{"compound": "orthorhombic Ca2ZnWN4", "space_group": "Pmn21, #31", "method": "r2SCAN meta-GGA", "dE_g/dP [meV/GPa]": 24.9, "calculated band gap volume deformation potential [eV]": -2.63, "calculated volume deformation potential of the minimum direct band gap [eV]": -2.89, "bulk modulus (K) [GPa]": 106}
{"compound": "MnB2S4O16", "space_group": "P21/c", "method": "r2SCAN+U", "dE_g/dP [meV/GPa]": -65.6, "calculated band gap volume deformation potential [eV]": 2.10, "calculated volume deformation potential of the minimum direct band gap [eV]": 2.03, "volume dependence of the magnetic moment, ∂ln m/∂ln V": 0.01, "bulk modulus (K) [GPa]": 32.0}
{"compound": "V2O3F3", "space_group": "P1", "method": "r2SCAN+U", "dE_g/dP [meV/GPa]": -51.0, "calculated band gap volume deformation potential [eV]": 1.17, "calculated volume deformation potential of the minimum direct band gap [eV]": 1.20, "volume dependence of the magnetic moment, ∂ln m/∂ln V": 0.22, "bulk modulus (K) [GPa]": 23.0}
{"compound": "hexagonal Ba3Ir2NbO9", "space_group": "P63/mmc, #194", "method": "r2SCAN meta-GGA", "dE_g/dP [meV/GPa]": 10.8, "calculated band gap volume deformation potential [eV]": -1.67, "calculated volume deformation potential of the minimum direct band gap [eV]": -1.76, "volume dependence of the magnetic moment, ∂ln m/∂ln V": 0.25, "bulk modulus (K) [GPa]": 154}
{"compound": "monoclinic Ba2CaSnSe4", "space_group": "P2/m, #10", "method": "r2SCAN+rVV10", "dE_g/dP [meV/GPa]": -108, "calculated band gap volume deformation potential [eV]": 5.03, "calculated volume deformation potential of the minimum direct band gap [eV]": 1.05, "bulk modulus (K) [GPa]": 46.5}
{"compound": "monoclinic Y2MgCoO6", "space_group": "P21/c, #14", "method": "r2SCAN+U", "dE_g/dP [meV/GPa]": -10.6, "calculated band gap volume deformation potential [eV]": 1.90, "calculated volume deformation potential of the minimum direct band gap [eV]": 1.90, "volume dependence of the magnetic moment, ∂ln m/∂ln V": 1.49, "bulk modulus (K) [GPa]": 180}
{"compound": "Ag5BiF8", "space_group": "I-4m2", "method": "r2SCAN meta-GGA", "dE_g/dP [meV/GPa]": -26.9, "calculated band gap volume deformation potential [eV]": 2.14, "calculated volume deformation potential of the minimum direct band gap [eV]": 1.97, "bulk modulus (K) [GPa]": 79.7}
{"compound": "monoclinic Co(IO3)2", "space_group": "P21, #4", "method": "r2SCAN meta-GGA", "dE_g/dP [meV/GPa]": -24.7, "calculated band gap volume deformation potential [eV]": 0.68, "calculated volume deformation potential of the minimum direct band gap [eV]": 0.53, "volume dependence of the magnetic moment, ∂ln m/∂ln V": 0.00, "bulk modulus (K) [GPa]": 27.7, "experimental value": "bulk modulus 29.8 GPa (powder, high-pressure X-ray diffraction)"}
{"compound": "Na5Zr2F13", "space_group": "C2/m", "method": "r2SCAN meta-GGA", "dE_g/dP [meV/GPa]": 18.4, "calculated band gap volume deformation potential [eV]": -0.94, "calculated volume deformation potential of the minimum direct band gap [eV]": -0.97, "bulk modulus (K) [GPa]": 51.2}
{"compound": "(H3O)Br·H2O", "space_group": "P21/c", "method": "r2SCAN+rVV10", "dE_g/dP [meV/GPa]": 132, "calculated band gap volume deformation potential [eV]": -2.15, "calculated volume deformation potential of the minimum direct band gap [eV]": -2.15, "bulk modulus (K) [GPa]": 16.3}
{"compound": "monoclinic Ba2GeO2S2", "space_group": "P21/m, #11", "method": "r2SCAN meta-GGA", "dE_g/dP [meV/GPa]": -99.3, "calculated band gap volume deformation potential [eV]": 4.35, "calculated volume deformation potential of the minimum direct band gap [eV]": 3.87, "bulk modulus (K) [GPa]": 43.8}
{"compound": "2H-CuInO2", "space_group": "P63/mmc", "method": "r2SCAN meta-GGA", "dE_g/dP [meV/GPa]": 26.3, "calculated band gap volume deformation potential [eV]": -3.50, "calculated volume deformation potential of the minimum direct band gap [eV]": -4.02, "bulk modulus (K) [GPa]": 133}
{"compound": "orthorhombic ZnB4O7", "space_group": "Cmcm, #63", "method": "r2SCAN meta-GGA", "dE_g/dP [meV/GPa]": 42.8, "calculated band gap volume deformation potential [eV]": -10.1, "calculated volume deformation potential of the minimum direct band gap [eV]": -10.5, "bulk modulus (K) [GPa]": 237}
{"compound": "C10H22MgO2", "space_group": "C2/c", "method": "r2SCAN+rVV10", "dE_g/dP [meV/GPa]": 70.8, "calculated band gap volume deformation potential [eV]": -0.86, "calculated volume deformation potential of the minimum direct band gap [eV]": -0.87, "bulk modulus (K) [GPa]": 12.2}
{"compound": "orthorhombic Tb3SbO7", "space_group": "Cmcm, #63", "method": "r2SCAN meta-GGA", "remark": "4f levels left out", "dE_g/dP [meV/GPa]": 30.5, "calculated band gap volume deformation potential [eV]": -5.28, "calculated volume deformation potential of the minimum direct band gap [eV]": -5.69, "bulk modulus (K) [GPa]": 173}
{"compound": "monoclinic C2H4NaO6P", "space_group": "P2/c, #13", "method": "r2SCAN+rVV10", "dE_g/dP [meV/GPa]": 6.1, "calculated band gap volume deformation potential [eV]": -0.14, "calculated volume deformation potential of the minimum direct band gap [eV]": -0.02, "bulk modulus (K) [GPa]": 23.6}
{"compound": "HgCdTe2", "space_group": "P3m1", "method": "r2SCAN+rVV10", "dE_g/dP [meV/GPa]": 56.6, "calculated band gap volume deformation potential [eV]": -2.41, "calculated volume deformation potential of the minimum direct band gap [eV]": -2.41, "bulk modulus (K) [GPa]": 42.6}
{"compound": "monoclinic Zn3(PO4)2", "space_group": "P21/c, #14", "method": "r2SCAN meta-GGA", "dE_g/dP [meV/GPa]": 43.5, "calculated band gap volume deformation potential [eV]": -3.68, "calculated volume deformation potential of the minimum direct band gap [eV]": -5.73, "bulk modulus (K) [GPa]": 84.7}
{"compound": "rhombohedral Mg2Al3VS8", "space_group": "R-3m, #166", "method": "r2SCAN meta-GGA", "dE_g/dP [meV/GPa]": -12.9, "calculated band gap volume deformation potential [eV]": 1.12, "calculated volume deformation potential of the minimum direct band gap [eV]": 1.10, "volume dependence of the magnetic moment, ∂ln m/∂ln V": 0.21, "bulk modulus (K) [GPa]": 86.8}
{"compound": "La2CuInSe5", "space_group": "Pnma", "method": "r2SCAN meta-GGA", "dE_g/dP [meV/GPa]": 18.8, "calculated band gap volume deformation potential [eV]": -1.28, "calculated volume deformation potential of the minimum direct band gap [eV]": -1.28, "bulk modulus (K) [GPa]": 68.1}
{"compound": "hexagonal NaSm3SiS7", "space_group": "P63, #173", "method": "r2SCAN meta-GGA", "remark": "4f levels left out", "dE_g/dP [meV/GPa]": -22.4, "calculated band gap volume deformation potential [eV]": 1.59, "calculated volume deformation potential of the minimum direct band gap [eV]": 1.10, "bulk modulus (K) [GPa]": 71.3}
{"compound": "Ca2OTe", "space_group": "P4/nmm", "method": "r2SCAN meta-GGA", "dE_g/dP [meV/GPa]": -44.7, "calculated band gap volume deformation potential [eV]": 2.50, "calculated volume deformation potential of the minimum direct band gap [eV]": 2.55, "bulk modulus (K) [GPa]": 55.8}
{"compound": "triclinic CaBi7Ti6O24", "space_group": "P1, #1", "method": "r2SCAN meta-GGA", "dE_g/dP [meV/GPa]": -16.4, "calculated band gap volume deformation potential [eV]": 1.39, "calculated volume deformation potential of the minimum direct band gap [eV]": 2.26, "bulk modulus (K) [GPa]": 84.9}
{"compound": "rhombohedral AuGaS2", "space_group": "R-3m, #166", "method": "r2SCAN meta-GGA", "dE_g/dP [meV/GPa]": -20.3, "calculated band gap volume deformation potential [eV]": 1.47, "bulk modulus (K) [GPa]": 72.3}
{"compound": "MgHgS2", "space_group": "P-4m2", "method": "r2SCAN meta-GGA", "dE_g/dP [meV/GPa]": 44.4, "calculated band gap volume deformation potential [eV]": -2.61, "calculated volume deformation potential of the minimum direct band gap [eV]": -2.61, "bulk modulus (K) [GPa]": 58.8}
{"compound": "monoclinic ordered Sn0.5Si0.5F3", "space_group": "C2/c, #15", "method": "r2SCAN meta-GGA", "dE_g/dP [meV/GPa]": -30.6, "calculated band gap volume deformation potential [eV]": 0.83, "calculated volume deformation potential of the minimum direct band gap [eV]": 0.83, "bulk modulus (K) [GPa]": 27.0}
{"compound": "MgMoTeO6", "space_group": "P21212", "method": "r2SCAN+rVV10", "dE_g/dP [meV/GPa]": -44.3, "calculated band gap volume deformation potential [eV]": 2.71, "calculated volume deformation potential of the minimum direct band gap [eV]": 2.47, "bulk modulus (K) [GPa]": 61.2}
{"compound": "cubic Sr3Fe2Ge3O12", "space_group": "Ia-3d, #230", "method": "r2SCAN+U", "dE_g/dP [meV/GPa]": 13.9, "calculated band gap volume deformation potential [eV]": -1.89, "volume dependence of the magnetic moment, ∂ln m/∂ln V": 0.00, "bulk modulus (K) [GPa]": 136}
{"compound": "SrTiV2O8", "space_group": "P-3m1", "method": "r2SCAN meta-GGA", "dE_g/dP [meV/GPa]": 11.1, "calculated band gap volume deformation potential [eV]": -0.89, "calculated volume deformation potential of the minimum direct band gap [eV]": -0.89, "bulk modulus (K) [GPa]": 80.4}
{"compound": "monoclinic AgW2O2F9", "space_group": "P2/c, #13", "method": "r2SCAN+rVV10", "dE_g/dP [meV/GPa]": -61.8, "calculated band gap volume deformation potential [eV]": 1.49, "calculated volume deformation potential of the minimum direct band gap [eV]": 1.49, "bulk modulus (K) [GPa]": 24.1}
{"compound": "orthorhombic Ca2PO3N", "space_group": "Pnma, #62", "method": "r2SCAN meta-GGA", "dE_g/dP [meV/GPa]": 48.1, "calculated band gap volume deformation potential [eV]": -4.81, "calculated volume deformation potential of the minimum direct band gap [eV]": -4.78, "bulk modulus (K) [GPa]": 99.9}
{"compound": "monoclinic MgMnCl6", "space_group": "C2, #5", "method": "r2SCAN+U+rVV10", "dE_g/dP [meV/GPa]": -95.5, "calculated band gap volume deformation potential [eV]": 1.68, "calculated volume deformation potential of the minimum direct band gap [eV]": 0.75, "volume dependence of the magnetic moment, ∂ln m/∂ln V": 0.16, "bulk modulus (K) [GPa]": 17.6}